{"compound": "rhombohedral ordered Sn0.2Ge0.4Si0.4", "space_group": "No. 160", "method": "PBEsol", "lowest ω_opt(Γ) (< 0 if imaginary) [1/cm]": 42.67}
{"compound": "hexagonal La2O3", "system": "+1.6% biaxial strain in the (10-10) plane", "method": "r²SCAN", "lowest ω_opt(Γ) (< 0 if imaginary) [1/cm]": 99.27}
{"compound": "rhombohedral ordered Ga0.5Al0.5N", "space_group": "No. 160", "system": "+2% biaxial strain in the (10-10) plane", "experimental value": "Ga0.5Al0.5N (alloy, P63mc): electronic permittivity 4.4 (film, in the basal plane, infrared ellipsometry)", "method": "PBEsol", "lowest ω_opt(Γ) (< 0 if imaginary) [1/cm]": 110.7, "mean high-frequency relative permittivity": 5.339, "polarization-averaged long-wavelength refractive index": 2.311}
{"compound": "Heusler GaMnCo2", "system": "+3% uniaxial strain along [111]", "method": "r²SCAN", "lowest ω_opt(Γ) (< 0 if imaginary) [1/cm]": 201.5}